Calculated properties

Crystal  Space group  System  Theory  Result  observed
ordered Mg0.75Zn0.25O  P-6m2  under biaxial strain of +0.75% in the (0001) plane  PET-OMat-S (machine-learned potential)  cell volume per atom 12 Å^3/atom  -
Ti3Zn2NiInAl2  Amm2  -  SevenNet-l3i5 (machine-learned potential)  compression modulus 119 GPa  -
TeO3  R-3c  -  HSE06  calculated E_gap 2.9 eV  optical gap = 3.1 eV (at an unstated temperature, by diffuse reflectance)
C2HgN2S2  C2/m  external pressure of 2 GPa  PET-OMAD-S+D3(BJ) (machine-learned potential)  cell volume per atom 16 Å^3/atom  C2HgN2S2 (C2/m) at ambient pressure: volume = 20.12 Å³/atom (diffraction)
Rh2CuAl3  P4/mmm  -  PET-OMAD-S (machine-learned potential)  C44 107.2 GPa; Poisson's ratio (Voigt–Reuss–Hill average) 0.302; aggregate compressional wave velocity V_P 5.945 km/s; polycrystalline transverse sound velocity 3.165 km/s; Θ_D (elastic) 447.4 K  -
Ga3BP4  R3m  [0001] axis strained by +2%, remaining dimensions unchanged  DD-r2SCANH  calculated E_gap 1.6 eV  -
stannite copper cadmium germanium selenide  I-42m  -3.6% (001) biaxial strain, out-of-plane dimension fixed  PET-OMAD-S (machine-learned potential)  lowest zone-center optical phonon frequency (negative if imaginary) 29.27 cm⁻¹  -
Sr2SbSnAs  P2_1/m  -  GW (G0W0 from r2SCAN)  calculated E_gap 0.9 eV  -